Zr₃CN [R3̄], biaxially strained by -2% in the (0001) plane; DFT (PBEsol); D(E) averaged from about 0.2 eV below to about 0.2 eV above E_F: 0.689 states/eV per atom; energy relative to the unstrained structure: 14.68 meV atom⁻¹; ⟨σ_∥⟩ (tension positive): -8.208 GPa
Ag₆SbBi [P6̄m2]; DFT (PBE); E_form: 0.1 eV atom⁻¹
MgCdAsCl [P3m1]; PBE+D3(BJ); calculated density: 3.707 g/cm3; nearest-neighbor distance averaged over all atoms: 2.543 Å; length of lattice vector a: 4.402 Å; unit cell dimension c: 6.595 Å; mean distance d_avg of the 3 nearest atoms from the Mg site: 2.558 Å
PdBe₅ [F4̄3m]; r2SCAN meta-GGA; cell volume per atom: 9 Å³ per atom
KLaSn2O6 [P4/mmm]; MACE-MPA-0 (machine-learned potential); cell volume per atom: 14 Å³ per atom
In₂Ni₃ [R3̄m], +2.4% [112̄0]/[11̄00] shear strain; PET-OMAD-S (machine-learned potential); energy relative to the unstrained structure: 1.460 meV atom⁻¹; shear stress τ: 1.323 GPa
SnGeSi₂O₈ [Imm2]; rSCAN; electron band mass: 0.32 m_0
Mo₃Cu [R3̄m]; EAM (force field) (remark: doubtful: it relaxed to a cell whose proportions differ from the given one's by over 8%); Hill-averaged shear modulus G_H: 39.52 GPa; modulus of elasticity (Hill average): 106.7 GPa; C11: 186.7 GPa; C12: 90.90 GPa; C13: 76.61 GPa; C33: 206.8 GPa
VTa₂N₃ [P6̄], -0.8% [11̄00] uniaxial strain; DFT (PBEsol); cell volume per atom: 10 Å³ per atom
zinc monoxide (ZnO) [F4̄3m]; MACE-MPA-0 (machine-learned potential); cell volume per atom: 12 Å³ per atom; vs expt.: ZnO (P63mc): volume 11.90 Å³/atom (293 K, diffraction)
In₂Ag₂SeS₃ [C2]; r2SCAN meta-GGA; mean distance d_avg of the 4 nearest atoms from the Ag site: 2.588 Å
TaZnO₃ [Pm3̄m]; WC; D(E) averaged from about 0.2 eV below to about 0.2 eV above E_F: 0.345 states/eV per atom